Calculated properties

Formula	Symmetry	Case	Theory	Remark	Result	measured
CMo2NTi2	Pm, monoclinic	-	MS2	doubtful: it includes the strain energy of another functional's geometry	ΔE_f -0.71 eV/atom	-
CMn3Sn	Pm-3m, cubic	-	DFT (PBEsol)	-	lattice parameter a 3.842 Å; crystal density 8.655 g/cm³; average nearest-neighbor distance 2.080 Å	a = 3.994 Å (cubic antiperovskite, 300 K, powder XRD)
beta-PbO2	P42/mnm	-	DFT (PBE)	-	lattice parameter a 5.083 Å; lattice constant c 3.444 Å; crystal density 8.926 g/cm³; average nearest-neighbor distance 2.207 Å; shortest Pb–neighbor distance in the first coordination shell 2.207 Å; maximum distance from Pb to its first-shell neighbors 2.214 Å	a = 4.95, c = 3.38 Å (rutile), density = 9375 kg/m³ (tetragonal, 293 K)
Hf2N3Ti	C2/m, monoclinic	-2% axial strain in the [001] direction	DFT (PBEsol)	-	lattice parameter a 13.63 Å; lattice parameter b 3.154 Å; lattice constant c 6.102 Å; crystal density 11.62 g/cm³; average nearest-neighbor distance 2.166 Å; shortest Ti–neighbor distance in the first coordination shell 2.129 Å	-
NbO8Ti3	C2/m, monoclinic	+0.75% isotropic strain within the (001) plane	DFT (PBE)	-	net spin moment 0.05 Bohr magnetons per atom	-
Hg3Tl	Pm-3m, cubic	at the lattice parameters of MgHg3	DFT (PBEsol)	-	density of states N(E) averaged over approximately E_F ± 0.2 eV 0.268 states/eV per atom	-
Ga	Cmce, orthorhombic	-	rSCAN	-	density of states N(E) averaged over approximately E_F ± 0.2 eV 0.201 states/eV per atom	-
Hf2ZrS2Se4	-	sheet, +1% biaxial strain in its plane	DFT (PBEsol)	-	E_vac − E_VBM 5.80 eV	-